[r²SCAN] Tb3Ge2ReO12 [#15] (remark: 4f levels left out): computed band gap = 1.52 eV
[r2SCAN+rVV10] WMo3Se2S6(11-20) [#156]: surface energy = 2.04 J/m2
[r2SCAN+rVV10] hexagonal ZnIn2S4 [#164]: volume = 23.1 Å³/atom; vs expt.: volume = 22.63 Å³/atom (diffraction)
[a model fitted to full electron-phonon transport (PBEsol, on bands fitted to HSE06's)] SiP [#84], carriers: holes: best power factor with holes, as a mean over directions, by a model fitted to full matrix elements = 16 μW/(cm K²)
[r²SCAN] V11ReSi4 [P-42m]: net magnetic moment = 0.00 μB/atom
[G0W0 from r2SCAN] YTa2NbO6 [#63]: computed band gap by G0W0 = 2.21 eV
[Boltzmann equation in r2SCAN+U] CdMnIn4O8 [#216], temperature: 300, grain: 50 (remark: without scattering by spins): mean lattice thermal conductivity at 300 K by the Boltzmann equation in r2SCAN+U = 13.51 W/(m K), lattice thermal conductivity in its worst direction at 300 K by the Boltzmann equation in r2SCAN+U = 13.51 W/(m K), ratio of the best direction's lattice thermal conductivity to the worst's at 300 K by the Boltzmann equation in r2SCAN+U = 1.00, mean lattice thermal conductivity in r2SCAN+U at 300 K in grains of 50 nm = 4.6 W/(m K)
[r²SCAN] Ta3Bi13H4 [Pmma]: net magnetic moment = 0.00 μB/atom
[r2SCAN+U] CoGa(BO3)2 [R-3], temperature: 300: lattice thermal conductivity along c at 300 K by the Boltzmann equation in r2SCAN+U = 26.66 W/(m K)
[r2SCANh] Mo4SiO8 [#216]: static dielectric constant = 8.5
[the Bethe-Salpeter equation for an X-ray absorption spectrum (on r2SCAN's bands)] Si6O9N2 [#167], element: N: cross-section at the first peak of the N K edge by the Bethe-Salpeter equation = 3.77 Mb
[r2SCAN+rVV10] KB4N4 [#187]: net magnetic moment = 0.00 μB/atom
[Boltzmann equation in PET-MAD, on a structure that the potential relaxed and DFT didn't] PbInSeI [#160], temperature: 300: mean lattice thermal conductivity at 300 K by the Boltzmann equation in a learned potential = 0.62 W/(m K), lattice thermal conductivity in its best direction at 300 K by the Boltzmann equation in a learned potential = 0.70 W/(m K), lattice thermal conductivity in its worst direction at 300 K by the Boltzmann equation in a learned potential = 0.47 W/(m K), ratio of the best direction's lattice thermal conductivity to the worst's at 300 K by the Boltzmann equation in a learned potential = 1.48, mean lattice thermal conductivity with one isotope of each element at 300 K by the Boltzmann equation in a learned potential = 0.62 W/(m K), mean width of the phonons, as a share of their frequency, at 300 K by the Boltzmann equation in a learned potential = 6.60 %
[r2SCAN+rVV10] Rb3Cu5Se5 [#20]: volume = 29.4 Å³/atom
[r²SCAN] CoAsS [#31]: density = 6.25 g/cm³, energy above competing phases = -65 meV/atom, cohesive energy = 4.00 eV/atom; vs expt.: CoAsS (cobaltite, Pca21): density = 6 g/cm³ (mineral, rounded specific gravity)
[r²SCAN] V5S8 [#12]: reflectance at 58.4 nm by TDDFT = 20.7 %, reflectance at 30.4 nm by TDDFT = 0.10 %, depth of absorption at 58.4 nm by TDDFT = 10.4 nm, depth of absorption at 30.4 nm by TDDFT = 74.7 nm
[r²SCAN] Pb2LaCu3O7(102) [#47] (remark: perhaps lowered by a distortion): surface energy = 0.54 J/m2
[Meep, on r2SCAN] Mn4Co4GeSi3 [#6]: wire-grid extinction ratio at 365 nm = 26.1 dB, wire-grid transmittance at 365 nm = 65 %
[GGA-PBEsol] C15 ZrV2(110): surface energy = 2.32 J/m2
[GGA-PBEsol] Nb4V3 [#191]: density = 7.87 g/cm³, energy above competing phases = 68 meV/atom, states at Fermi level = 1.31 per eV per atom
[HSE] Bi4Ge3Se6S6 [#161]: computed band gap = 2.15 eV
[r²SCAN] AlSiCN [#31]: electronic permittivity by r2SCAN = 5.37
[r2SCAN+rVV10] Sb2TeSe2 [#160]: formation energy = -0.23 eV/atom
[r²SCAN] AlB2-type ScB2: formation energy = -0.90 eV/atom; vs expt.: formation enthalpy = -307 kJ/mol (AlB2 type, solution calorimetry)
[r2SCAN+rVV10] Y2BiTe4 [#74]: formation energy = -1.15 eV/atom
[r²SCAN] Ca3MgNi8O16 [Pm]: formation energy = -1.68 eV/atom
[r²SCAN] LaRh3O6 [#12], temperature: 300: lattice thermal conductivity along c at 300 K by the Boltzmann equation in r2SCAN = 9.58 W/(m K)
[HSE06+D3] SO2Cl2 [#43]: computed least direct gap = 5.76 eV, density = 2.08 g/cm³, energy above competing phases = -82 meV/atom
[r2SCAN+rVV10] Cs4Fe3AuAl3H18(140) [#2], no spin: ionization energy = 4.12 eV
[rev-vdW-DF2] TlSe [R-3m]: computed band gap = 0.00 eV; vs expt.: TlSe (I4/mcm): band gap = 0.74 eV
[r2SCAN+U] HfVO3 [#148]: density = 7.78 g/cm³, energy above competing phases = 61 meV/atom
[r2SCAN+rVV10] SrY3Te4 [#186]: net magnetic moment = 0.00 μB/atom